Calculated properties

O$_{3}$TaTl (I4$_{1}$md)
functional: a Pourbaix diagram (r2SCAN, with tabulated energies of ions and oxides)
largest share of its atoms other than O and H that dissolve or leave as gas at pH 1 from −0.7 to 0.7 V: 50 %
volume of the solids with oxygen that it turns into where it is least stable at pH 1 from −0.7 to 0.7 V, over its own: 0.0
largest driving force to decompose in water at pH 1 from −0.7 to 0.7 V: 0.22 eV per atom

GaOSe (P2$_{1}$)
functional: a Pourbaix diagram (r2SCAN+rVV10, with tabulated energies of ions and oxides)
largest share of its atoms other than O and H that dissolve or leave as gas at pH 1 from −0.7 to 0.7 V: 100 %
volume of the solids with oxygen that it turns into where it is least stable at pH 1 from −0.7 to 0.7 V, over its own: 0.0
largest driving force to decompose in water at pH 1 from −0.7 to 0.7 V: 0.57 eV per atom

GeHg$_{2}$Se$_{4}$ (I$\bar{4}$)
functional: a Pourbaix diagram (r2SCAN+rVV10, with tabulated energies of ions and oxides)
largest share of its atoms other than O and H that dissolve or leave as gas at pH 1 from −0.7 to 0.7 V: 71 %
volume of the solids with oxygen that it turns into where it is least stable at pH 1 from −0.7 to 0.7 V, over its own: 0.0
largest driving force to decompose in water at pH 1 from −0.7 to 0.7 V: 0.85 eV per atom

GaO$_{2}$Tl (P4$_{1}$2$_{1}$2)
functional: a Pourbaix diagram (r2SCAN, with tabulated energies of ions and oxides)
largest share of its atoms other than O and H that dissolve or leave as gas at pH 1 from −0.7 to 0.7 V: 100 %
volume of the solids with oxygen that it turns into where it is least stable at pH 1 from −0.7 to 0.7 V, over its own: 0.0
largest driving force to decompose in water at pH 1 from −0.7 to 0.7 V: 0.45 eV per atom

O$_{3}$SbTa (C2/m)
functional: a Pourbaix diagram (r2SCAN+D4, with tabulated energies of ions and oxides)
largest share of its atoms other than O and H that dissolve or leave as gas at pH 1 from −0.7 to 0.7 V: 50 %
volume of the solids with oxygen that it turns into where it is least stable at pH 1 from −0.7 to 0.7 V, over its own: 0.0
largest driving force to decompose in water at pH 1 from −0.7 to 0.7 V: 0.51 eV per atom

Bi2O2Se (I4/mmm)
functional: a Pourbaix diagram (r2SCAN, with tabulated energies of ions and oxides)
largest share of its atoms other than O and H that dissolve or leave as gas at pH 1 from −0.7 to 0.7 V: 100 %
volume of the solids with oxygen that it turns into where it is least stable at pH 1 from −0.7 to 0.7 V, over its own: 0.0
largest driving force to decompose in water at pH 1 from −0.7 to 0.7 V: 1.04 eV per atom